Relaxed structures from a DFT study of Cu on Mo's site in MoTe2 (P63/mmc)

They can include metastable forms and reference structures, such as a clean host or a free molecule. Learned potentials proposed many of the starting structures, and made any amorphous part.

A periodic cell (CuMo37Te76, net moment 3 μB), relaxed in r2SCAN+rVV10:
114
Lattice="-12.3977 -9.2029 0 -14.1688 6.1353 0 -7.0844 0 -14.1809" pbc="T T T"
Te -28.266 -2.11 -12.483
Te -10.681 -2.077 -12.471
Te -21.257 -2.015 -12.48
Te -17.735 -2.027 -12.5
Te -12.455 0.97 -12.487
Te -17.675 4.04 -12.48
Te -26.57 -5.159 -12.413
Te -15.961 -5.157 -12.406
Te -23.05 -5.129 -12.433
Te -24.781 -2.067 -12.432
Te -14.193 -2.074 -12.412
Te -26.575 0.989 -12.43
Te -23.044 1.022 -12.431
Te -19.497 1.009 -12.412
Te -15.957 0.985 -12.434
Te -21.263 4.088 -12.43
Te -17.639 -8.228 -12.319
Te -19.51 -5.123 -12.313
Te -8.905 1.015 -12.313
Mo -15.755 -7.237 -10.633
Cu -19.636 -7.096 -10.636
Mo -28.353 -4.118 -10.634
Mo -24.796 -4.106 -10.635
Mo -14.173 -4.127 -10.633
Mo -21.358 -3.973 -10.635
Mo -17.68 -3.957 -10.635
Mo -8.942 -1.151 -10.632
Mo -26.553 -1.069 -10.635
Mo -19.482 -1.064 -10.634
Mo -15.997 -1.058 -10.633
Mo -23.006 -1.023 -10.635
Mo -12.4 -1.03 -10.632
Mo -24.819 2.04 -10.633
Mo -21.281 2.044 -10.634
Mo -17.702 2.035 -10.634
Mo -14.175 1.967 -10.634
Mo -10.819 2.026 -10.633
Mo -19.402 4.959 -10.633
Te -19.51 -5.124 -8.955
Te -8.901 1.017 -8.957
Te -17.638 -8.227 -8.945
Te -15.962 -5.156 -8.861
Te -14.193 -2.075 -8.854
Te -19.496 1.009 -8.856
Te -14.171 4.044 -8.857
Te -23.05 -5.126 -8.836
Te -12.405 -5.15 -8.838
Te -28.264 -2.111 -8.785
Te -24.778 -2.067 -8.839
Te -10.681 -2.079 -8.794
Te -21.259 -2.016 -8.791
Te -17.736 -2.028 -8.768
Te -23.042 1.019 -8.837
Te -15.956 0.985 -8.835
Te -12.455 0.971 -8.779
Te -17.674 4.038 -8.787
Te -21.26 4.087 -8.837
Te -19.477 -7.158 -5.343
Te -15.94 -7.159 -5.343
Te -12.395 -7.157 -5.338
Te -24.798 -4.088 -5.339
Te -21.253 -4.088 -5.342
Te -17.711 -4.092 -5.344
Te -14.171 -4.09 -5.341
Te -10.627 -4.092 -5.337
Te -23.026 -1.021 -5.336
Te -19.483 -1.019 -5.338
Te -15.937 -1.02 -5.338
Te -12.4 -1.025 -5.337
Te -8.857 -1.017 -5.345
Te -5.31 -1.018 -5.343
Te -21.256 2.043 -5.34
Te -17.712 2.045 -5.337
Te -10.623 2.047 -5.346
Te -14.171 2.052 -5.336
Te -15.937 5.112 -5.335
Mo -14.168 -8.177 -3.544
Mo -23.026 -5.111 -3.545
Mo -19.48 -5.113 -3.546
Mo -15.94 -5.113 -3.545
Mo -12.399 -5.112 -3.543
Mo -8.857 -5.113 -3.539
Mo -24.793 -2.045 -3.54
Mo -21.254 -2.042 -3.542
Mo -17.71 -2.045 -3.546
Mo -14.17 -2.046 -3.541
Mo -10.625 -2.045 -3.544
Mo -7.085 -2.043 -3.549
Mo -19.483 1.026 -3.542
Mo -15.939 1.025 -3.541
Mo -12.397 1.026 -3.547
Mo -8.854 1.026 -3.546
Mo -5.311 1.024 -3.543
Mo -17.711 4.092 -3.541
Mo -14.167 4.095 -3.536
Te -21.251 -4.093 -1.751
Te -12.397 -1.019 -1.751
Te -8.853 -1.021 -1.752
Te -10.626 2.045 -1.751
Te -15.938 -7.156 -1.745
Te -12.396 -7.158 -1.745
Te -24.791 -4.087 -1.739
Te -17.711 -4.091 -1.748
Te -14.169 -4.093 -1.744
Te -10.629 -4.091 -1.744
Te -7.085 -4.087 -1.746
Te -23.025 -1.025 -1.739
Te -19.479 -1.021 -1.749
Te -15.942 -1.021 -1.747
Te -5.317 -1.024 -1.75
Te -17.711 2.046 -1.745
Te -14.165 2.046 -1.744
Te -7.084 2.047 -1.748
Te -15.941 5.12 -1.742

A periodic cell (CuMo37Te76, net moment 3 μB), relaxed in r2SCAN+rVV10:
114
Lattice="-12.3977 -9.2029 0 -14.1688 6.1353 0 -7.0844 0 -14.1809" pbc="T T T"
Te -28.321 -2.103 -12.491
Te -21.281 -1.968 -12.504
Te -17.73 -1.963 -12.517
Te -12.452 0.974 -12.482
Te -17.715 4.064 -12.458
Te -26.586 -5.138 -12.418
Te -23.037 -5.137 -12.421
Te -15.993 -5.142 -12.409
Te -19.505 -5.008 -12.353
Te -24.812 -2.055 -12.431
Te -14.207 -2.065 -12.418
Te -10.687 -2.086 -12.447
Te -26.61 0.988 -12.441
Te -23.069 1.023 -12.435
Te -19.504 1.032 -12.414
Te -15.953 1.022 -12.437
Te -21.287 4.056 -12.431
Te -17.723 -8.206 -12.319
Te -8.904 0.992 -12.325
Mo -21.335 -3.914 -10.669
Mo -17.698 -3.891 -10.668
Cu -19.515 -7.973 -10.553
Mo -15.805 -7.23 -10.629
Mo -28.373 -4.101 -10.632
Mo -24.812 -4.1 -10.641
Mo -14.195 -4.121 -10.641
Mo -8.931 -1.17 -10.614
Mo -26.608 -1.06 -10.638
Mo -23.033 -1.016 -10.642
Mo -19.495 -1.047 -10.648
Mo -15.996 -1.018 -10.64
Mo -12.427 -1.024 -10.632
Mo -24.861 2.016 -10.635
Mo -21.301 2.034 -10.631
Mo -14.169 2.002 -10.634
Mo -10.796 1.996 -10.625
Mo -17.702 2.052 -10.635
Mo -19.467 4.962 -10.616
Te -19.504 -5.139 -9.091
Te -17.659 -8.247 -8.87
Te -23.02 -5.119 -8.868
Te -16.008 -5.128 -8.882
Te -14.215 -2.07 -8.855
Te -19.503 1.015 -8.861
Te -8.962 0.951 -8.86
Te -14.18 4.067 -8.853
Te -12.448 -5.15 -8.835
Te -28.312 -2.1 -8.775
Te -24.808 -2.055 -8.849
Te -10.703 -2.102 -8.807
Te -21.27 -1.998 -8.8
Te -17.745 -1.994 -8.785
Te -23.071 1.01 -8.837
Te -15.955 1.012 -8.835
Te -12.463 0.973 -8.777
Te -21.285 4.038 -8.81
Te -17.701 4.048 -8.797
Te -19.479 -7.154 -5.349
Te -15.939 -7.156 -5.342
Te -12.396 -7.155 -5.34
Te -24.795 -4.088 -5.344
Te -21.246 -4.088 -5.35
Te -17.712 -4.091 -5.349
Te -14.17 -4.087 -5.343
Te -10.627 -4.092 -5.338
Te -23.026 -1.021 -5.339
Te -19.483 -1.018 -5.34
Te -15.937 -1.02 -5.339
Te -12.398 -1.026 -5.338
Te -8.855 -1.025 -5.344
Te -5.312 -1.023 -5.343
Te -21.256 2.04 -5.341
Te -17.712 2.045 -5.339
Te -10.624 2.047 -5.348
Te -14.17 2.05 -5.341
Te -15.937 5.111 -5.338
Mo -23.021 -5.11 -3.55
Mo -8.852 1.025 -3.551
Mo -14.166 -8.18 -3.545
Mo -19.479 -5.112 -3.548
Mo -15.939 -5.11 -3.545
Mo -12.4 -5.11 -3.543
Mo -8.857 -5.114 -3.539
Mo -24.797 -2.045 -3.544
Mo -21.254 -2.046 -3.545
Mo -17.711 -2.047 -3.548
Mo -14.17 -2.047 -3.54
Mo -10.625 -2.046 -3.542
Mo -7.083 -2.048 -3.547
Mo -19.484 1.024 -3.542
Mo -15.939 1.026 -3.543
Mo -12.397 1.026 -3.549
Mo -5.314 1.023 -3.547
Mo -17.709 4.092 -3.543
Mo -14.166 4.092 -3.541
Te -21.251 -4.093 -1.753
Te -12.397 -1.016 -1.752
Te -8.85 -1.019 -1.752
Te -10.624 2.046 -1.754
Te -7.084 2.047 -1.751
Te -15.939 -7.157 -1.749
Te -12.397 -7.155 -1.745
Te -24.791 -4.089 -1.746
Te -17.711 -4.09 -1.748
Te -14.168 -4.092 -1.741
Te -10.63 -4.09 -1.741
Te -7.085 -4.09 -1.744
Te -23.027 -1.027 -1.743
Te -19.481 -1.023 -1.75
Te -15.944 -1.02 -1.748
Te -5.315 -1.022 -1.75
Te -17.711 2.047 -1.747
Te -14.166 2.046 -1.745
Te -15.939 5.116 -1.744

A periodic cell (CuMo17Te36, net moment 3 μB), relaxed in r2SCAN+rVV10:
54
Lattice="10.6266 0 0 5.3133 9.2029 0 0 0 14.1809" pbc="T T T"
Te 12.374 7.168 1.645
Te 5.348 0.955 1.653
Te 8.918 7.16 1.685
Te 3.53 4.04 1.816
Te 7.121 4.055 1.789
Te 10.653 4.133 1.832
Te 5.339 7.105 1.76
Te 8.866 0.941 1.878
Te 1.802 0.957 1.901
Mo 3.734 1.932 3.557
Mo 6.961 1.974 3.562
Cu 10.259 2.276 3.572
Mo 5.339 5.085 3.561
Mo 8.849 5.239 3.562
Mo 12.435 5.286 3.563
Mo 7.184 7.993 3.558
Mo 14.108 7.979 3.559
Mo 10.662 8.174 3.56
Te 8.867 0.943 5.243
Te 1.785 0.965 5.198
Te 3.531 4.039 5.304
Te 7.12 4.054 5.335
Te 10.653 4.146 5.299
Te 5.34 7.106 5.359
Te 8.915 7.163 5.436
Te 5.339 0.955 5.466
Te 12.377 7.175 5.476
Te 3.531 2.034 8.853
Te 7.081 2.036 8.856
Te 10.621 2.035 8.852
Te 5.306 5.099 8.853
Te 8.847 5.101 8.857
Te 12.393 5.099 8.855
Te 7.075 8.172 8.852
Te 10.619 8.174 8.868
Te 14.168 8.173 8.858
Mo 1.766 1.015 10.65
Mo 10.623 4.082 10.649
Mo 5.313 7.146 10.65
Mo 12.4 7.147 10.648
Mo 8.845 7.15 10.65
Mo 5.309 1.024 10.651
Mo 8.856 1.02 10.65
Mo 3.54 4.08 10.651
Mo 7.08 4.083 10.65
Te 3.53 2.033 12.45
Te 7.082 2.036 12.446
Te 10.621 2.035 12.448
Te 5.306 5.098 12.449
Te 8.847 5.1 12.444
Te 12.392 5.098 12.443
Te 7.075 8.172 12.447
Te 10.621 8.169 12.43
Te 14.166 8.171 12.441

A periodic cell (CuMo37Te76, net moment 3 μB), relaxed in r2SCAN+rVV10 with forces of up to 0.12 eV/Å left:
114
Lattice="-12.3977 -9.2029 0 -14.1688 6.1353 0 -7.0844 0 -14.1809" pbc="T T T"
Te -28.238 -2.12 -12.489
Te -10.662 -2.096 -12.463
Te -21.236 -2.029 -12.477
Te -17.711 -2.025 -12.508
Te -12.431 0.965 -12.478
Te -17.656 4.038 -12.482
Te -26.545 -5.16 -12.418
Te -15.932 -5.165 -12.407
Te -23.021 -5.146 -12.431
Te -24.752 -2.082 -12.435
Te -14.173 -2.084 -12.416
Te -26.553 0.973 -12.428
Te -23.02 1.005 -12.433
Te -19.474 1.002 -12.414
Te -15.931 0.984 -12.433
Te -8.893 0.976 -12.35
Te -21.243 4.071 -12.433
Te -17.637 -8.215 -12.293
Te -19.465 -5.108 -12.337
Mo -15.728 -7.25 -10.64
Cu -19.907 -6.949 -10.63
Mo -28.329 -4.124 -10.637
Mo -24.77 -4.119 -10.636
Mo -14.149 -4.133 -10.636
Mo -21.322 -3.992 -10.637
Mo -17.641 -3.946 -10.638
Mo -8.914 -1.16 -10.632
Mo -26.527 -1.091 -10.636
Mo -19.459 -1.071 -10.636
Mo -15.974 -1.063 -10.636
Mo -22.985 -1.038 -10.635
Mo -12.387 -1.041 -10.633
Mo -24.796 2.019 -10.634
Mo -21.26 2.032 -10.634
Mo -17.68 2.032 -10.636
Mo -14.149 1.975 -10.636
Mo -10.764 2.002 -10.633
Mo -19.392 4.951 -10.638
Te -17.652 -8.205 -8.998
Te -15.934 -5.168 -8.869
Te -19.466 -5.099 -8.929
Te -14.175 -2.084 -8.853
Te -19.472 1.002 -8.857
Te -8.899 0.978 -8.914
Te -14.148 4.044 -8.855
Te -12.386 -5.164 -8.842
Te -23.021 -5.144 -8.839
Te -28.243 -2.121 -8.787
Te -24.754 -2.081 -8.837
Te -10.662 -2.097 -8.801
Te -21.235 -2.029 -8.796
Te -17.712 -2.027 -8.767
Te -23.018 1.003 -8.836
Te -15.931 0.984 -8.839
Te -12.432 0.967 -8.79
Te -17.657 4.04 -8.792
Te -21.239 4.072 -8.835
Te -19.478 -7.158 -5.344
Te -15.941 -7.16 -5.346
Te -12.394 -7.158 -5.34
Te -24.796 -4.089 -5.34
Te -21.254 -4.088 -5.342
Te -17.711 -4.092 -5.345
Te -14.17 -4.09 -5.344
Te -10.626 -4.093 -5.338
Te -23.024 -1.022 -5.337
Te -19.483 -1.019 -5.339
Te -15.937 -1.02 -5.339
Te -12.399 -1.026 -5.339
Te -8.857 -1.019 -5.345
Te -5.31 -1.017 -5.345
Te -21.255 2.043 -5.341
Te -17.711 2.045 -5.34
Te -10.625 2.047 -5.345
Te -14.17 2.051 -5.338
Te -15.937 5.111 -5.336
Mo -7.083 -2.043 -3.55
Mo -14.168 -8.177 -3.546
Mo -23.026 -5.112 -3.544
Mo -19.48 -5.113 -3.548
Mo -15.94 -5.113 -3.547
Mo -12.399 -5.112 -3.545
Mo -8.856 -5.114 -3.539
Mo -24.793 -2.045 -3.542
Mo -21.254 -2.043 -3.542
Mo -17.71 -2.045 -3.548
Mo -14.169 -2.047 -3.543
Mo -10.625 -2.045 -3.544
Mo -19.482 1.026 -3.543
Mo -15.939 1.025 -3.542
Mo -12.397 1.025 -3.547
Mo -8.854 1.026 -3.548
Mo -5.312 1.024 -3.544
Mo -17.711 4.092 -3.544
Mo -14.165 4.094 -3.537
Te -21.25 -4.094 -1.751
Te -12.397 -1.02 -1.751
Te -8.852 -1.021 -1.753
Te -5.316 -1.023 -1.751
Te -10.626 2.044 -1.751
Te -15.938 -7.156 -1.748
Te -12.395 -7.158 -1.747
Te -24.791 -4.086 -1.739
Te -17.71 -4.091 -1.75
Te -14.169 -4.093 -1.746
Te -10.629 -4.092 -1.745
Te -7.084 -4.087 -1.747
Te -23.026 -1.026 -1.739
Te -19.478 -1.021 -1.75
Te -15.94 -1.022 -1.748
Te -17.71 2.046 -1.747
Te -14.165 2.045 -1.745
Te -7.084 2.046 -1.749
Te -15.941 5.119 -1.745

A periodic cell (CuMo37Te76, charge +2, net moment 1 μB), relaxed in r2SCAN+rVV10:
114
Lattice="-12.3977 -9.2029 0 -14.1688 6.1353 0 -7.0844 0 -14.1809" pbc="T T T"
Te -28.247 -2.037 -12.506
Te -10.65 -2.034 -12.502
Te -21.219 -1.941 -12.483
Te -17.675 -1.942 -12.501
Te -12.399 1.048 -12.496
Te -21.225 4.124 -12.453
Te -17.623 4.108 -12.519
Te -26.527 -5.07 -12.401
Te -22.986 -5.067 -12.443
Te -15.895 -5.056 -12.444
Te -24.753 -1.997 -12.441
Te -14.136 -1.997 -12.403
Te -26.535 1.052 -12.433
Te -23.002 1.078 -12.426
Te -19.439 1.081 -12.401
Te -15.898 1.07 -12.438
Te -19.426 -5 -12.326
Te -8.861 1.014 -12.292
Te -17.682 -8.136 -12.16
Mo -15.668 -7.095 -10.636
Cu -19.688 -6.942 -10.638
Mo -14.132 -4.067 -10.634
Mo -28.352 -4.032 -10.634
Mo -24.736 -4.027 -10.635
Mo -21.292 -3.908 -10.637
Mo -17.579 -3.883 -10.636
Mo -8.917 -1.168 -10.633
Mo -26.528 -1.008 -10.635
Mo -22.978 -0.977 -10.635
Mo -19.434 -1.009 -10.635
Mo -15.947 -0.969 -10.634
Mo -12.329 -0.953 -10.633
Mo -14.109 2.045 -10.634
Mo -24.786 2.114 -10.634
Mo -21.238 2.115 -10.634
Mo -17.633 2.136 -10.634
Mo -10.752 2.091 -10.634
Mo -19.351 4.929 -10.636
Te -17.687 -8.133 -9.12
Te -8.859 1.017 -8.982
Te -19.429 -5.001 -8.949
Te -14.138 -1.997 -8.863
Te -19.437 1.08 -8.867
Te -14.129 4.134 -8.868
Te -22.986 -5.065 -8.828
Te -15.897 -5.058 -8.826
Te -12.366 -5.084 -8.836
Te -28.248 -2.035 -8.765
Te -24.751 -1.998 -8.829
Te -10.649 -2.036 -8.764
Te -21.219 -1.942 -8.788
Te -17.676 -1.945 -8.769
Te -12.398 1.048 -8.772
Te -23.001 1.077 -8.842
Te -15.896 1.068 -8.829
Te -21.223 4.125 -8.815
Te -17.624 4.108 -8.75
Te -19.48 -7.16 -5.341
Te -15.95 -7.161 -5.346
Te -12.397 -7.155 -5.341
Te -24.797 -4.092 -5.339
Te -21.253 -4.087 -5.342
Te -17.712 -4.092 -5.344
Te -14.168 -4.087 -5.34
Te -10.625 -4.094 -5.333
Te -23.027 -1.02 -5.336
Te -19.486 -1.019 -5.337
Te -15.937 -1.02 -5.339
Te -12.399 -1.024 -5.335
Te -8.857 -1.017 -5.34
Te -5.311 -1.015 -5.339
Te -21.258 2.04 -5.338
Te -17.711 2.043 -5.339
Te -10.622 2.043 -5.346
Te -14.169 2.051 -5.338
Te -15.936 5.109 -5.334
Mo -14.171 -8.175 -3.55
Mo -23.024 -5.113 -3.546
Mo -19.481 -5.115 -3.547
Mo -15.94 -5.114 -3.548
Mo -12.4 -5.114 -3.543
Mo -8.857 -5.115 -3.534
Mo -24.798 -2.044 -3.547
Mo -21.258 -2.043 -3.541
Mo -17.71 -2.045 -3.548
Mo -14.171 -2.045 -3.541
Mo -10.625 -2.045 -3.543
Mo -7.085 -2.046 -3.549
Mo -19.483 1.027 -3.543
Mo -15.938 1.025 -3.543
Mo -12.397 1.027 -3.546
Mo -8.853 1.027 -3.544
Mo -5.314 1.027 -3.539
Mo -17.71 4.091 -3.543
Mo -14.166 4.092 -3.537
Te -21.251 -4.093 -1.755
Te -17.71 -4.092 -1.752
Te -19.48 -1.021 -1.752
Te -12.398 -1.019 -1.751
Te -8.851 -1.022 -1.751
Te -5.316 -1.024 -1.751
Te -10.627 2.044 -1.75
Te -15.937 -7.156 -1.747
Te -12.399 -7.16 -1.75
Te -24.792 -4.084 -1.745
Te -14.17 -4.093 -1.745
Te -10.632 -4.091 -1.744
Te -7.083 -4.086 -1.745
Te -23.035 -1.031 -1.74
Te -15.943 -1.022 -1.748
Te -17.71 2.045 -1.748
Te -14.167 2.044 -1.744
Te -7.084 2.049 -1.745
Te -15.942 5.121 -1.748

A periodic cell (CuMo37Te76, charge +2, net moment 1 μB), relaxed in r2SCAN+rVV10:
114
Lattice="-12.3977 -9.2029 0 -14.1688 6.1353 0 -7.0844 0 -14.1809" pbc="T T T"
Te -28.256 -2.055 -12.515
Te -21.241 -1.956 -12.481
Te -17.696 -1.958 -12.501
Te -10.665 -2.046 -12.49
Te -12.425 1.033 -12.491
Te -21.248 4.098 -12.452
Te -17.645 4.087 -12.513
Te -26.557 -5.084 -12.404
Te -23.015 -5.08 -12.433
Te -15.91 -5.073 -12.437
Te -24.766 -2.013 -12.441
Te -14.156 -2.013 -12.412
Te -26.549 1.031 -12.433
Te -15.921 1.048 -12.439
Te -23.018 1.059 -12.436
Te -19.458 1.059 -12.411
Te -19.451 -5.005 -12.347
Te -8.905 0.997 -12.335
Te -17.717 -8.138 -12.091
Mo -15.654 -7.122 -10.635
Cu -19.949 -6.845 -10.636
Mo -14.141 -4.075 -10.636
Mo -28.377 -4.042 -10.635
Mo -24.766 -4.042 -10.636
Mo -21.301 -3.92 -10.639
Mo -17.612 -3.9 -10.638
Mo -8.922 -1.164 -10.634
Mo -26.55 -1.031 -10.636
Mo -22.999 -0.981 -10.637
Mo -19.452 -1.016 -10.636
Mo -15.962 -0.99 -10.636
Mo -12.359 -0.97 -10.636
Mo -14.142 2.036 -10.636
Mo -24.795 2.084 -10.637
Mo -21.254 2.082 -10.635
Mo -17.66 2.107 -10.635
Mo -10.773 2.066 -10.635
Mo -19.375 4.9 -10.635
Te -17.72 -8.134 -9.182
Te -19.453 -5.002 -8.929
Te -14.156 -2.013 -8.859
Te -8.903 0.998 -8.937
Te -19.456 1.058 -8.861
Te -14.158 4.119 -8.868
Te -23.013 -5.077 -8.84
Te -15.912 -5.073 -8.836
Te -12.379 -5.105 -8.839
Te -28.255 -2.054 -8.755
Te -24.764 -2.012 -8.831
Te -21.243 -1.957 -8.794
Te -17.696 -1.962 -8.774
Te -10.666 -2.05 -8.781
Te -15.919 1.048 -8.832
Te -12.425 1.032 -8.78
Te -23.019 1.058 -8.837
Te -21.246 4.098 -8.818
Te -17.646 4.088 -8.757
Te -19.475 -7.162 -5.345
Te -15.947 -7.163 -5.344
Te -12.397 -7.154 -5.339
Te -24.796 -4.092 -5.34
Te -21.254 -4.087 -5.342
Te -17.71 -4.091 -5.345
Te -14.167 -4.088 -5.34
Te -10.626 -4.094 -5.334
Te -23.026 -1.02 -5.336
Te -19.485 -1.019 -5.338
Te -15.936 -1.02 -5.339
Te -12.398 -1.025 -5.336
Te -8.857 -1.02 -5.343
Te -5.311 -1.013 -5.341
Te -21.258 2.04 -5.339
Te -17.712 2.043 -5.339
Te -10.624 2.046 -5.347
Te -14.169 2.051 -5.338
Te -15.936 5.11 -5.333
Mo -19.48 -5.115 -3.551
Mo -7.083 -2.045 -3.551
Mo -14.169 -8.176 -3.546
Mo -23.025 -5.112 -3.545
Mo -15.939 -5.114 -3.549
Mo -12.399 -5.114 -3.54
Mo -8.857 -5.115 -3.534
Mo -24.797 -2.045 -3.546
Mo -21.257 -2.042 -3.541
Mo -17.71 -2.045 -3.549
Mo -14.17 -2.046 -3.542
Mo -10.625 -2.045 -3.543
Mo -19.483 1.027 -3.543
Mo -15.939 1.025 -3.544
Mo -12.396 1.026 -3.548
Mo -8.852 1.027 -3.549
Mo -5.314 1.025 -3.538
Mo -17.712 4.092 -3.545
Mo -14.165 4.093 -3.536
Te -21.248 -4.093 -1.756
Te -17.709 -4.092 -1.753
Te -19.478 -1.02 -1.752
Te -12.397 -1.019 -1.752
Te -8.85 -1.02 -1.754
Te -5.316 -1.025 -1.75
Te -10.625 2.042 -1.753
Te -15.937 -7.155 -1.746
Te -12.395 -7.161 -1.747
Te -24.791 -4.083 -1.742
Te -14.17 -4.092 -1.744
Te -10.629 -4.09 -1.743
Te -7.083 -4.086 -1.746
Te -23.034 -1.031 -1.74
Te -15.942 -1.022 -1.749
Te -17.71 2.046 -1.749
Te -14.166 2.043 -1.745
Te -7.085 2.049 -1.748
Te -15.942 5.117 -1.747

A periodic cell (CuMo17Te36, charge +3), relaxed in HSE06:
54
Lattice="10.6266 0 0 5.3133 9.2029 0 0 0 14.1809" pbc="T T T"
Te 5.328 0.974 1.621
Te 8.931 7.207 1.606
Te 12.359 7.199 1.619
Te 3.536 4.088 1.796
Te 7.102 4.097 1.783
Te 5.325 7.174 1.782
Te 1.837 0.974 1.949
Te 8.827 1.002 1.954
Te 10.622 4.181 1.953
Mo 3.788 2.009 3.546
Mo 6.867 2.025 3.546
Cu 10.655 2.065 3.546
Mo 5.327 5.126 3.549
Mo 8.739 5.37 3.547
Mo 12.501 5.356 3.55
Mo 7.24 7.957 3.549
Mo 10.641 8.189 3.548
Mo 14.045 7.993 3.551
Te 1.837 0.975 5.148
Te 8.826 1.003 5.144
Te 10.62 4.182 5.143
Te 3.536 4.085 5.301
Te 7.105 4.093 5.311
Te 5.328 7.171 5.319
Te 5.327 0.972 5.472
Te 8.933 7.202 5.489
Te 12.359 7.198 5.479
Te 3.528 2.039 8.857
Te 7.076 2.041 8.857
Te 10.616 2.036 8.855
Te 5.303 5.103 8.854
Te 8.844 5.101 8.858
Te 12.39 5.1 8.856
Te 7.071 8.176 8.858
Te 10.62 8.179 8.874
Te 14.163 8.173 8.855
Mo 1.761 1.023 10.629
Mo 5.309 1.032 10.628
Mo 8.852 1.021 10.627
Mo 3.539 4.088 10.627
Mo 7.075 4.088 10.629
Mo 10.622 4.082 10.625
Mo 5.308 7.149 10.624
Mo 12.403 7.15 10.626
Mo 8.845 7.152 10.626
Te 3.529 2.042 12.398
Te 7.077 2.041 12.399
Te 10.614 2.038 12.399
Te 5.302 5.105 12.399
Te 8.846 5.101 12.395
Te 12.387 5.101 12.397
Te 7.071 8.172 12.395
Te 10.622 8.174 12.379
Te 14.163 8.172 12.396

A periodic cell (CuMo17Te36, charge +2, net moment 1 μB), relaxed in HSE06:
54
Lattice="10.6266 0 0 5.3133 9.2029 0 0 0 14.1809" pbc="T T T"
Te 5.323 0.97 1.61
Te 12.348 7.199 1.608
Te 8.921 7.201 1.663
Te 3.503 4.07 1.801
Te 7.077 4.097 1.788
Te 5.309 7.15 1.781
Te 1.807 0.997 1.931
Te 10.627 4.149 1.923
Te 8.806 0.992 1.966
Mo 3.767 1.978 3.542
Mo 6.838 2.023 3.543
Cu 10.64 2.074 3.544
Mo 5.287 5.104 3.543
Mo 8.78 5.299 3.543
Mo 12.459 5.352 3.543
Mo 7.19 8.021 3.542
Mo 14.027 7.971 3.542
Mo 10.667 8.208 3.543
Te 8.807 0.993 5.12
Te 1.808 0.997 5.156
Te 10.627 4.15 5.161
Te 3.503 4.069 5.284
Te 7.078 4.095 5.296
Te 5.31 7.149 5.304
Te 8.921 7.201 5.422
Te 5.321 0.968 5.474
Te 12.352 7.199 5.477
Te 3.537 2.046 8.863
Te 7.087 2.047 8.863
Te 10.625 2.043 8.862
Te 5.311 5.11 8.862
Te 8.853 5.11 8.863
Te 12.397 5.108 8.863
Te 7.08 8.181 8.863
Te 10.628 8.184 8.877
Te 14.173 8.181 8.861
Mo 1.771 1.028 10.633
Mo 5.318 1.037 10.634
Mo 8.862 1.028 10.632
Mo 3.546 4.094 10.633
Mo 7.087 4.095 10.633
Mo 10.629 4.09 10.631
Mo 5.317 7.159 10.631
Mo 8.855 7.159 10.632
Mo 12.411 7.158 10.631
Te 3.537 2.047 12.403
Te 7.088 2.048 12.403
Te 10.624 2.045 12.402
Te 5.311 5.111 12.403
Te 8.854 5.109 12.402
Te 12.396 5.108 12.401
Te 7.08 8.179 12.401
Te 10.63 8.181 12.387
Te 14.172 8.181 12.401

A periodic cell (CuMo17Te36, charge +1, net moment 2 μB), relaxed in HSE06:
54
Lattice="10.6266 0 0 5.3133 9.2029 0 0 0 14.1809" pbc="T T T"
Te 5.325 0.965 1.608
Te 12.349 7.207 1.621
Te 8.916 7.195 1.655
Te 3.52 4.08 1.841
Te 7.094 4.091 1.783
Te 5.315 7.154 1.771
Te 1.814 0.999 1.929
Te 10.625 4.136 1.922
Te 8.817 1.001 1.956
Mo 3.77 1.945 3.542
Mo 6.859 2.02 3.542
Cu 10.643 2.067 3.543
Mo 5.343 5.13 3.542
Mo 8.791 5.311 3.545
Mo 12.412 5.36 3.542
Mo 7.205 8.018 3.54
Mo 14.059 7.996 3.542
Mo 10.652 8.21 3.542
Te 8.816 1 5.13
Te 1.81 1.003 5.153
Te 3.52 4.081 5.244
Te 10.623 4.143 5.167
Te 7.093 4.089 5.302
Te 5.318 7.154 5.313
Te 8.913 7.202 5.429
Te 5.326 0.962 5.475
Te 12.351 7.205 5.464
Te 3.537 2.046 8.862
Te 7.087 2.047 8.863
Te 10.625 2.042 8.861
Te 5.312 5.11 8.86
Te 8.854 5.109 8.862
Te 12.397 5.108 8.86
Te 7.08 8.181 8.863
Te 10.626 8.183 8.873
Te 14.172 8.181 8.861
Mo 1.771 1.028 10.633
Mo 5.317 1.034 10.633
Mo 8.862 1.028 10.632
Mo 3.546 4.094 10.632
Mo 7.087 4.095 10.632
Mo 10.63 4.09 10.63
Mo 5.317 7.159 10.631
Mo 8.855 7.159 10.631
Mo 12.407 7.157 10.631
Te 3.538 2.047 12.403
Te 7.088 2.047 12.402
Te 10.624 2.045 12.402
Te 5.311 5.111 12.404
Te 8.855 5.108 12.401
Te 12.396 5.108 12.402
Te 7.08 8.181 12.401
Te 10.628 8.179 12.39
Te 14.171 8.181 12.401

A periodic cell (CuMo17Te36, net moment 3 μB), relaxed in HSE06:
54
Lattice="10.6266 0 0 5.3133 9.2029 0 0 0 14.1809" pbc="T T T"
Te 5.326 0.973 1.631
Te 8.907 7.196 1.679
Te 12.36 7.2 1.652
Te 3.508 4.074 1.846
Te 7.097 4.09 1.78
Te 5.319 7.153 1.771
Te 1.814 0.977 1.867
Te 8.849 1.017 1.942
Te 10.605 4.159 1.851
Mo 3.723 1.931 3.541
Mo 6.892 2.024 3.542
Cu 10.641 2.059 3.541
Mo 5.346 5.127 3.542
Mo 8.801 5.289 3.541
Mo 12.38 5.323 3.543
Mo 7.189 8.042 3.542
Mo 14.084 8.024 3.541
Mo 10.657 8.212 3.542
Te 8.849 1.02 5.14
Te 1.81 0.979 5.214
Te 3.508 4.074 5.238
Te 10.605 4.162 5.236
Te 7.098 4.09 5.303
Te 5.318 7.152 5.313
Te 8.908 7.195 5.405
Te 12.362 7.202 5.432
Te 5.323 0.972 5.452
Te 3.539 2.046 8.86
Te 7.087 2.047 8.862
Te 10.626 2.045 8.86
Te 5.311 5.11 8.86
Te 8.854 5.111 8.86
Te 12.397 5.109 8.858
Te 7.081 8.18 8.86
Te 10.626 8.182 8.872
Te 14.172 8.182 8.861
Mo 1.773 1.026 10.632
Mo 5.316 1.033 10.634
Mo 8.862 1.028 10.632
Mo 3.544 4.093 10.632
Mo 7.087 4.095 10.633
Mo 10.629 4.094 10.632
Mo 5.317 7.159 10.632
Mo 8.854 7.158 10.632
Mo 12.406 7.157 10.631
Te 3.538 2.046 12.406
Te 7.088 2.046 12.404
Te 10.626 2.045 12.405
Te 5.31 5.111 12.405
Te 8.854 5.11 12.405
Te 12.397 5.109 12.405
Te 7.082 8.18 12.403
Te 10.627 8.178 12.393
Te 14.171 8.181 12.402
